Q: What does r2SCAN+U give for In2V2O7 in C2/m, no. 12?
A: The formation energy from the elements is -2.2 eV/atom.

Q: What does r2SCAN+U give for Na2Ni3(PO4)2(OH)2 in C2/m?
A: The total magnetic moment per atom is 0.0 μB/atom.

Task: estimate the r2SCAN+U+rVV10 result for Ti2SnO6 in P-31m, no. 162.
Answer: volume per atom 11 A^3/atom

Q: What does r2SCAN give for the (210) surface of YAl in Pm-3m?
A: The work function Φ is 3.4 eV.

Q: What does r2SCAN give for a (10-12)-oriented surface of MgZn2-type ZrFe2?
A: The surface energy γ is 2.5 J/m².

Q: What does PET-OMat corrected by r2SCAN, by classical dynamics give for MnPd3O8 in R-3m, no. 166?
A: The mean CLTE, 300 K to 1200 K (MD, DFT-corrected potential) is 7.9 ×10⁻⁶ K⁻¹.

Q: What does r2SCAN+rVV10 give for the (110) surface of In2Si2O7 in C2/m?
A: The IP is 7.6 eV.

Task: estimate the HSE06 result for As2TeS2 in C2/m, no. 12.
Answer: theoretical band gap 1.4 eV

Task: estimate the r2SCAN+rVV10 result for CuNb2S4 in P3m1, no. 156.
Answer: volume per atom 18 A^3/atom

Task: estimate the r2SCAN result for MnCuGa in P6_3/mmc, no. 194.
Answer: total magnetic moment per atom 0.0 μB/atom

Task: estimate the r2SCAN+U+rVV10 result for delafossite copper(I) ferrite.
Answer: total magnetic moment per atom 0.0 μB/atom
As measured, CuFeO2 (R-3m) has a saturation moment per atom of 1.25 μB (delafossite, rhombohedral, powder, in a saturating field, 8 K, pulsed-field magnetization).

Q: What does PBEsol+DMFT at 600 K with a fixed double counting give for HfGa2-type TiAl2?
A: The magnetic-ion contribution to the states at the poorer edge of the DMFT gap (0 if there is no gap or a wide band sets it) is 0.00 %.

Q: What does the RPA on the spins' coupling (on r2SCAN+U's orbitals) give for Fe7Sb10O18Br8 in P-1, no. 2 (remark: too small to rank the orders)?
A: The RPA energy difference ΔE = E(AFM) − E(FM) is -4 meV per magnetic atom.

Task: estimate the G0W0 from r2SCAN (with r2SCAN's spin-orbit coupling added) result for Ag2GaBSe4 in I-4, no. 82.
Answer: theoretical minimum direct band gap (G0W0+SOC) 1.96 eV and theoretical direct QP gap minus fundamental QP gap (G_0W_0, SOC included) 0.00 eV

Task: estimate the r2SCAN result for Cd2GeO4 in Fd-3m.
Answer: total magnetic moment per atom 0.0 μB/atom

Q: What does r2SCAN give for a (310)-oriented surface of Mn3Pd7 in C2/m, no. 12?
A: The surface energy γ is 1.7 J/m².

Q: What does r2SCAN give for Ba2PaBi3 in Fddd?
A: The elastic shear modulus is 21 GPa and the E is 53 GPa.

Q: What does r2SCAN+rVV10 give for KLi2Sb in Fm-3m, no. 225?
A: The bulk modulus is 28 GPa.

Task: estimate the r2SCAN result for a (112)-oriented surface of scheelite-type barium molybdate(VI).
Answer: surface energy γ 0.5 J/m²

Q: What does r2SCAN give for BaBe2(PO4)2 in P-3m1, no. 164?
A: The elastic shear modulus is 49 GPa and the E is 125 GPa.

Task: estimate the r2SCAN+rVV10 result for a (101)-oriented surface of As2Se2S in C2/m, no. 12.
Answer: surface energy γ 0.2 J/m²

Q: What does r2SCAN+U give for La2MoO5 in P4/m?
A: The theoretical minimum vertical gap between the valence and conduction bands is 1.03 eV.

Task: estimate the r2SCAN, at 300 K with vibrations result for LaOsSi2 in P21/m.
Answer: phonon-corrected volume V at 300 K from the r2SCAN meta-GGA 19.47 A^3/atom

Q: What does r2SCAN give for Ga2GeO5 in Cmcm?
A: The mass per unit volume is 5.67 g/cm^3, the energy relative to competing phases is 56 meV/atom and the cohesive energy E_c is 4.90 eV/atom.
In the lab, Ga2GeO5 (Pnnm) shows a density of 4.98 g/cm³.